compound, symmetry, case, theory, average volume per atom [Å³ per atom], experiment
ScZnGa5, P4/mmm, -, SevenNet-0 (machine-learned potential), 18, -
WVTe4, P-6m2, -, r²SCAN+rVV10, 26, -
L12 ZrPt3, "Pm-3m, #221", -, EAM (force field), 17, volume 15.88 Å³/atom (diffraction)
BaPdSiGe2, "I4mm, #107", (100) in-plane biaxial strain of +1%, DFT (LDA), 20, -
TiRu3, "Pm-3m, #221", -, WC, 14, -
Ir3Li, "P4/mmm, #123", -, DFT-r2SCAN, 14, Ir3Li (Imm2): volume 13.57 Å³/atom (diffraction)
Mg3Al2Se6, "R3, #146", -, PET-OMat-S (machine-learned potential), 27, -
Ca3La3As2PS3, Cm, -, DFT-r2SCAN, 27, -
Ca2Pd4SiGeAs2, "Amm2, #38", -, BEEF-vdW, 19, -
TiPtS3Se, "P3m1, #156", -, rVV10, 20, -
NbPt, "Pmma, #51", "ε_[001] = +0.8%, uniaxial", r²SCAN+D3(BJ), 16, -
ZnHgO2, "C2/c, #15", (001) in-plane biaxial strain of -1.5%, DFT-r2SCAN, 13, -
AlN, "Fm-3m, #225", (001) in-plane biaxial strain of +0.5%, MEAM (force field), 9, unstrained AlN (P63mc): volume 10.43 Å³/atom (diffraction)
PdAuCuSn, "P-1, #2", -, SG4, 16, -
HgZn5S4Se2, "P3m1, #156", -, PBEsol+D3(BJ)+U, 20, -
InGaSe2, "R3m, #160", -, DFT (LDA), 21, -
ferroelectric LiTaO3, -, (10-10) in-plane biaxial strain of +1.6%, PET-MAD-S 1.6 (machine-learned potential), 11, "unstrained LiTaO3 (R3c): volume 10.57 Å³/atom (293 K, diffraction)"
ScInAl2N4, "P2/m, #10", (001) in-plane biaxial strain of +2%, DFT-PBEsol, 10, -
Ga4AlAs3Sb2, "R3m, #160", -, DFT-r2SCAN, 25, -
NbSi, "Fm-3m, #225", -, MACE-MPA-0 (machine-learned potential), 17, -
In4Se3S, "R3m, #160", "ε_[11-20] = +1%, uniaxial", HSE06+D3(BJ), 28, -
Li6AsO5I, "F-43m, #216", -, DFT-r2SCAN, 12, -
TiAuCuZn, F-43m, -, HSEsol, 14, -
Gd2Ni2Sn, "Immm, #71", -, DFT-PBEsol, 20, -